Simulation summary

MACE-MPA-0 (machine-learned potential) run on BaLaAgS3 (space group Cmcm), uniaxial [001] strain of -3% (remark: without LO-TO splitting) finished: top optical phonon = 277 cm-1
GGA-PBEsol run on InGa3P3As (space group Amm2), uniaxial [001] strain of -1% finished: volume = 21.9 Å³/atom
r2SCAN+rVV10 run on ZrV2S2Se4 (space group C2/m) (remark: without LO-TO splitting) finished: top optical phonon = 363 cm-1
GGA-PBEsol run on ScInGaN3 (space group P3m1), at 12 GPa (remark: without LO-TO splitting) finished: top optical phonon = 659 cm-1
GGA-PBEsol run on MgSnO3 (space group P2_1/m) finished: volume = 13.2 Å³/atom
GGA-PBEsol run on Ga2Te3 (space group Imm2) (remark: without LO-TO splitting) finished: top optical phonon = 223 cm-1
BEEF-vdW run on Sc2SnN3 (space group Immm) finished: density of states within about 0.2 eV of the Fermi level = 0.220 states/eV per atom
HSE run on Nb5Ni (space group Cmmm), -2% biaxial strain in the (001) plane finished: volume = 16.3 Å³/atom; vs experimental value: unstrained Nb5Ni (Fd-3m): volume = 16.44 Å³/atom (diffraction)
G0W0+BSE run on MgZnSe2 (space group R3m) finished: refractive index at 589 nm with excitons = 2.675
GGA-PBEsol run on SnGe2Si3N8 (space group R-3m) finished: volume = 9.6 Å³/atom
HSE run on In3Ga5P2As6 (space group R3m), under +3.6% shear between [1-100] and [0001] finished: calculated band gap = 0.63 eV
PBEsol+D3 run on MgSe (space group P4_2/mnm), under +2.25% shear between [001] and [110] finished: calculated band gap = 2.64 eV; vs experimental value: unstrained MgSe (zinc blende, F-43m): band gap = 4.05 eV (300 K)
r²SCAN run on Cd2Mg2SSe3 (space group P3m1) finished: lowest optical phonon at the zone centre (negative if imaginary) = 31.52 cm⁻¹
AM05 run on CaCu2Sn2 (space group C2/m) finished: volume = 20.9 Å³/atom
DFT-LDA run on TaAuCo (space group P6_3/mmc) (remark: doubtful) finished: density of states within about 0.2 eV of the Fermi level = 0.761 states/eV per atom
BLYP run on HfIr2In (space group I4/mmm) finished: volume = 18.0 Å³/atom